DFT results

According to SCAN, ordered InAs0.25Sb0.75 (P3m1) has a D(E) averaged from about 0.2 eV below to about 0.2 eV above EF of 0.032 states/eV per atom.

According to GGA-PBE, rhombohedral cesium germanium chloride has a lowest zone-centre optic mode frequency (negative when imaginary) of 24.93 cm-1.

At the SevenNet-l3i5 (machine-learned potential) level, diamond-cubic Ge (Fd-3m) shows a modulus of rigidity (Hill average) of 26.85 GPa, an isotropic Young's modulus in the Voigt–Reuss–Hill (VRH) scheme of 70.11 GPa, an elastic stiffness c11 of 92.50 GPa, an elastic stiffness c12 of 43.94 GPa and an elastic stiffness c44 of 28.71 GPa. In the lab, it shows a shear modulus of 54.6 GPa, a Young's modulus of 130 GPa, a C11 of 128.5 GPa (single crystal, 298 K, adiabatic), a C12 of 48.3 GPa (single crystal, 298 K, adiabatic) and a C44 of 67.3 GPa (diamond structure, elastic wave velocity).

According to r2SCAN meta-GGA, ordered Sn0.125Ge0.625Si0.25 (P3m1) (P3m1 site ordering, fraction of unlike pairs = 10%) has a density ρ of 4.766 g/cm3, a mean nearest-neighbour (NN) spacing of 2.453 Å, a cell length a of 4.034 Å and a c-axis lattice parameter of 26.60 Å.

According to GGA-PBE, Ba2SrSn3O9 (Cmmm) has a ΔEf of -2.04 eV/atom.

According to GGA-PBEsol, ordered Mg0.5Cd0.5S0.5Se0.5 (P3m1) (under uniaxial strain of +3.6% in the [11-20] direction) has a lowest zone-centre optic mode frequency (negative when imaginary) of 46.64 cm-1, an average ε∞ of 5.470 and a n_avg (long-wavelength limit, mean over directions) of 2.339.

According to PBE0@PBE, ordered Ga0.5Al0.5As (Cm) (biaxially strained by +2% in the (001) plane) has a calculated band gap of 1.96 eV.

At the GGA-PBE level, SnPbGe2Si16 (Pm) (+3% biaxial strain in the (001) plane) shows a strain energy of 19.89 meV per atom and a mean biaxial stress (tension positive) of 4.494 GPa.

According to GGA-PBEsol, cubic perovskite lead metastannate (pressure: 5 GPa) has a bulk modulus of 187 GPa.

At the r2SCAN meta-GGA level, ordered Zr0.75Hf0.25O2 (Pmmm) shows a density ρ of 7.361 g/cm3, a mean nearest-neighbour (NN) spacing of 2.191 Å, a cell length a of 3.590 Å, a lattice parameter b of 5.077 Å, a c-axis lattice parameter of 7.180 Å and a mean distance d_avg of the 8 nearest atoms from the Hf site of 2.186 Å.

At the GGA-PBE level, zinc-blende cadmium oxide shows a mean atomic volume of 17.2 A^3/atom. Experimentally, CdO (Fm-3m) has a volume of 12.95 Å³/atom (diffraction).

At the r2SCAN meta-GGA level, BaAgFeAs2 (F222) shows a magnetization M of 0.00 μB per atom.

According to SevenNet-l3i5 (machine-learned potential), ordered InSb0.5As0.5 (P-4m2) has a ΔEf of -0.17 eV/atom.

According to GGA-PBEsol, γ-dicalcium silicate (Pnma) (biaxially strained by -3% in the (001) plane) has an electron effective mass of 0.55 mₑ.

According to GGA-PBEsol, zirconia (P42/nmc) (under uniaxial strain of -1.5% in the [110] direction) has a strain energy of 3.519 meV per atom and a tension-positive uniaxial stress of -6.468 GPa.

According to r2SCAN meta-GGA, vacancy-ordered double perovskite rubidium hexabromostannate (biaxially strained by -2.25% in the (001) plane) has an electron effective mass of 0.35 mₑ.

According to PET-MAD-S 1.6+D3(BJ) (machine-learned potential), fluorite magnesium fluoride has a bulk modulus of 124 GPa. In experiments on MgF2 (rutile, P42/mnm), the bulk modulus is 97.1 GPa (single crystal, 298 K, isothermal, high-pressure X-ray diffraction).

At the PET-MAD-S 1.6 (machine-learned potential) level, ordered Cd0.5Zn0.5Se0.5Te0.5 (Pmm2) shows a lowest zone-centre optic mode frequency (negative when imaginary) of 50.14 cm-1.

At the PET-OMat-S (machine-learned potential) level, Nb4VC2N3 (Cm) (biaxially strained by -1% in the (001) plane) shows a strain energy of 3.751 meV per atom and a mean biaxial stress (tension positive) of -5.415 GPa.

At the GGA-PBEsol level, MgZn3S2Se2 (P3m1) (at 8 GPa) shows an electron effective mass of 0.17 mₑ.

At the GW (G₀W₀@PBE) level, rhombohedral perovskite potassium niobate (under uniaxial strain of +1% in the [11-20] direction) shows a calculated lowest direct bandgap of 4.614 eV.

At the vdW-DF-cx level, VReS3Te (P3m1) (remark: doubtful: it includes the strain energy of another functional's geometry) shows a ΔEf of -0.58 eV/atom.

According to r2SCAN+rVV10, TlAgI2 (P4/mmm) has a calculated lowest direct bandgap of 1.691 eV.

At the GGA-PBE level, Ho4Fe4Si7 (I4/mmm) (remark: 4f levels left out) shows a calculated Eg sampled on the k-grid (possibly larger than the full-zone gap, set to 0 when less than 0.1 eV) of 0.00 eV.